With perturbation theory (r2SCAN), we obtain for stannite CZGS [I-42m] an optical dielectric constant (AMSET input) of 8.1.
With r2SCAN+rVV10, we obtain for SrLiSb [Pnma] an enthalpy of formation of -1.14 eV per atom.
When Au2Sc (I4/mmm) is measured, the formation enthalpy is -250.2 kJ/mol (high-temperature direct synthesis calorimetry). With DFT (r2SCAN), we obtain for Au2Sc [I4/mmm] an enthalpy of formation of -0.87 eV per atom.
Calculations on LiSiB [F-43m] with r2SCAN+rVV10 yield an enthalpy of formation of -0.19 eV per atom.